Simulation summary

Formula  Space group  Method  Result  measured
Sr2SiSe4  No. 4  DFT-HSE06  calculated E_g (direct) 3.36 eV  -
CoRbCs2Cl6  No. 225  DFT-HSE06  calculated E_g (direct) 3.54 eV  -
RBBF  No. 155  DFT-HSE06  calculated E_g (direct) 7.95 eV  optical gap 8.18 eV (UV absorption edge)
Al2BiTe2  No. 164  DFT-HSE06  calculated E_g (direct) 0.84 eV  -
K2LiGaBi2  Ibam  DFT-HSE06  calculated E_g (direct) 0.65 eV  -
LiSnBr3  R3c  DFT-PBEsol  calculated E_g (direct) 2.82 eV  -
Li2N2O5  No. 5  DFT-HSE06  calculated E_g (direct) 4.31 eV  -
indium vanadate  No. 141  DFT-r2SCAN  calculated E_g (direct) 3.00 eV  -
Cd2NaSbTe  No. 156  DFT-HSE06  calculated E_g (direct) 0.65 eV  -
ScAgSe2  No. 113  DFT-HSE06  calculated E_g (direct) 1.39 eV  -
InNaTe2  No. 122  DFT-HSE06  calculated E_g (direct) 2.12 eV  -
Na2SO4  C2  DFT-HSE06  calculated E_g (direct) 6.95 eV; volumetric mass density 2.41 g cm⁻³  Na2SO4 (thenardite, Fddd): density 2.7 g/cm³
vanadium pentoxide  No. 5  DFT-HSE06  calculated E_g (direct) 2.49 eV  V2O5 (Pmmn): smallest direct gap 2.3 eV (powder, diffuse reflectance)
GaInSeS  No. 187  DFT-HSE06  calculated E_g (direct) 1.62 eV  -
NbRbCl6  No. 216  DFT-HSE06  calculated E_g (direct) 3.22 eV  -
WRb2N2F2  No. 42  DFT-HSE06  calculated E_g (direct) 3.13 eV; calculated E_g^SOC 1.30 eV  -